Computed values

We ran LDA on C6H8P2O4 in P21/c (remark: doubtful: it includes the strain energy of another functional's geometry) and found that its heat of formation is -0.43 eV per atom.
When PtPdZnGa in P4mm is calculated with HSEsol, the mean density of states in a window of roughly ±0.2 eV centred on EF is 0.224 states/eV per atom and the Fermi-surface average of vF is 9.291 10⁵ m/s.
We ran HSE on MgSn5Se6 in C2/m and found that its theoretical density is 5.718 g/cm^3, its mean nearest-neighbour distance is 2.848 Å, its lattice parameter a is 7.311 Å, its lattice parameter b is 12.57 Å, its lattice parameter c is 7.312 Å and its conventional unit cell angle β is 109.3 deg.
When MoRh2Co in Cmcm is calculated with r²SCAN, the mean density of states in a window of roughly ±0.2 eV centred on EF is 0.542 states/eV per atom, the spin polarisation of the electronic states near the Fermi level is 8.56 % and the largest on-site spin moment is 1.513 μB.
When LuMn6Se8 in Fm-3m is calculated with PET-OMat-S (machine-learned potential) (remark: not the ground state), the bulk modulus B0 is 37 GPa.
When Y3Ni2Ag3 in P-62m is calculated with GGA-PBEsol, the heat of formation is -0.37 eV per atom.
We ran GGA-PBEsol on Mn16SnGe in C2/m and found that its θD from elastic constants is 528.3 K.
When ZrPo in P63/mmc (+0.5% uniaxial strain along [1-100]) is calculated with r²SCAN (remark: without LO-TO splitting), the top zone-centre optical mode is 167 1/cm.
When C3H9Br2IO in C2/c is calculated with PBEsol0 (remark: doubtful: the k-points may have missed a band edge, or a crossing of bands), the calculated band gap is 4.09 eV.
When La2Bi4O8BrCl in I4/mmm is calculated with r²SCAN, the theoretical density is 7.724 g/cm^3, the mean nearest-neighbour distance is 2.436 Å, the lattice parameter a is 5.610 Å, the lattice parameter c is 18.54 Å and the mean Bi-site bond distance (CN = 4) is 2.253 Å.
We ran BEEF-vdW on Zn2V3MnO8 in R-3m (-1.5% biaxial strain in the (0001) plane) and found that its mean density of states in a window of roughly ±0.4 eV centred on EF is 0.516 states/eV per atom, its spin polarisation of the electronic states near the Fermi level is 80.49 % and its largest on-site spin moment is 3.837 μB.
When La5TiSe4 in I4/m is calculated with PBEsol+DMFT, the largest long-lived d-shell local moment in the paramagnetic state is 1.642 μB, the maximum equal-time d-shell moment is 2.125 μB and the quasi-particle mass in units of the bare band mass is 2.287.
In experiments on CrSn2 (Fddd), the volume is 19.68 Å³/atom (diffraction). When CrSn2 in Fddd is calculated with r²SCAN+rVV10, the V/N is 18.7 A^3/atom.
We ran MACE-MPA-0 (machine-learned potential) on Y3CoZn2 in P4/mmm and found that its heat of formation is -0.30 eV per atom.
When Ni5GaP in P4/mmm is calculated with GGA-PBEsol, the bulk modulus B0 is 212 GPa.
We ran GGA-PBEsol on Zn7Cu in Fmmm (-1.5% biaxial strain in the (010) plane) and found that its mean in-plane stress σ∥ (positive = tensile) is -1.948 GPa.
When IrCo6Pt5 in Cmmm is calculated with r²SCAN, the V/N is 13.3 A^3/atom.
When Hf4ZrAg5 in P4/mmm is calculated with GGA-PBEsol, the elastic modulus C44 is 67.96 GPa and the Poisson's ratio (Voigt–Reuss–Hill average) is 0.400.
When ZnMn2CrO6 in R3 (+0.75% biaxial strain in the (0001) plane) is calculated with GGA-PBEsol, the largest on-site spin moment is 3.119 μB, the E_strain is 0.910 meV per atom and the mean in-plane stress σ∥ (positive = tensile) is 2.296 GPa.
Experiment gives unstrained Bi2Ge3O9 (P63/m) a volume of 14.86 Å³/atom (diffraction). We ran r²SCAN+D3(BJ) on Bi2Ge3O9 in P63/m (-2.4% biaxial strain in the (11-20) plane) and found that its V/N is 14.2 A^3/atom.
We ran PET-OMat-S (machine-learned potential) on Na2H2Te in C2/c and found that its V/N is 20.6 A^3/atom.
We ran PET-OMat-S (machine-learned potential) on K2SnHfSe4 in Imma and found that its transverse acoustic velocity vT in polycrystalline form is 2.166 km/s and its θD from elastic constants is 233.5 K.
We ran GGA-PBEsol on HfTi2Ni4Sb4 in Ama2 and found that its heat of formation is -0.60 eV per atom.
We ran r²SCAN+SOC on Pd6CuAuIn2 in P-1 and found that its mean density of states in a window of roughly ±0.4 eV centred on EF is 0.380 states/eV per atom.
When YScTl2Se4 in P2/m is calculated with WC, the V/N is 26.8 A^3/atom.
We ran PET-OMAD-S (machine-learned potential) on Ba4Sn in I4/m (remark: doubtful: it relaxed to a cell whose proportions differ from the given one's by over 8%) and found that its elastic modulus C44 is 9.70 GPa, its Poisson's ratio (Voigt–Reuss–Hill average) is 0.230, its longitudinal sound velocity vl (polycrystalline) is 2.079 km/s, its transverse acoustic velocity vT in polycrystalline form is 1.231 km/s and its θD from elastic constants is 109.5 K.
We ran LDA on HfSnPtSe6 in R3 and found that its harmonic average of the effective mass of holes over crystal directions is 0.446 m₀.
When MgAlInHfO6 in R3 is calculated with r²SCAN, the calculated band gap is 4.37 eV.
We ran GGA-PBEsol on ZrNb2Ti3Ge2Si in Amm2 (-2.4% biaxial strain in the (010) plane) and found that its calculated band gap is 0.00 eV.
Experiment gives SnAu (P63/mmc) a formation enthalpy of -30.5 kJ/mol, or -0.158 eV per atom (at 273 K, by metal solution calorimetry). When SnAu in Pm-3m is calculated with HSE, the heat of formation is 0.05 eV per atom.
When NbW7 in P4/mmm (at 8 GPa) is calculated with r²SCAN, the lattice parameter a is 4.465 Å, the lattice parameter c is 6.304 Å, the theoretical density is 18.23 g/cm^3, the mean nearest-neighbour distance is 2.729 Å, the shortest W nearest-neighbour distance is 2.726 Å and the distance from tungsten to the furthest atom in its first coordination sphere is 2.739 Å.
We ran GGA-PBEsol on KVF2Cl2 in P4/mmm and found that its calculated band gap is 0.00 eV.